Computed values

crystal  symmetry  system  theory  computed band gap [eV]  experimental value
Ga₄TeSeS₂  #156  3 + 3 superlattice  HSE06+D3  1.0  -
Mg<sub>2</sub>CoZn<sub>3</sub>  R-3m, #166  -  r2SCAN  0.0  -
HfRuSi  P-6m2  -  AM05  0.0  -
Gd<sub>2</sub>Ni<sub>2</sub>SnGe  P-6m2, #187  superlattice, 1/1 stacking  PBEsol  0.0  -
zircon gadolinium vanadate  -  -  HISS  5.2  -
MgCdScN  P2/m, #10  superlattice, 1/1 stacking  AM05  0.0  -
HfZrTi<sub>2</sub>N<sub>4</sub>  P2/m, #10  -  HSE06  0.0  -
Nb<sub>2</sub>Mo<sub>2</sub>C<sub>3</sub>  R-3m, #166  superlattice, 2/2 stacking  PBEsol  0.0  -
SnSi<sub>2</sub>Ge<sub>2</sub>C  Pc, #7  superlattice, 2/2 stacking  HSE06  0.0  -
ordered Zr<sub>0.5</sub>Ti<sub>0.5</sub>O<sub>2</sub>  Pmn2<sub>1</sub>, #31  superlattice, 2/2 stacking  DD-r2SCANH  4.8  Zr0.5Ti0.5O2 (alloy, Pbcn): band gap 3.65 eV (diffuse reflectance at room temperature)
Te<sub>2</sub>As<sub>2</sub>S  -  two-dimensional (2D) nanosheet, bilayer, parallel stacking, Te over S  r2SCAN+rVV10  1.0  -
CsAuHgTe2  Cmme  -  HSE06  1.5  -
Ti<sub>2</sub>CuZn<sub>3</sub>  R-3m, #166  -  OFR2  0.0  -
ZnSnGePAs  P1, #1  -  rSCAN  0.2  -
RbO  Cmce, #64  -  rSCAN  2.5  -
La<sub>2</sub>CuAuIn<sub>2</sub>Ga<sub>4</sub>  Pmm2, #25  superlattice, 2/2 stacking  r2SCAN  0.0  -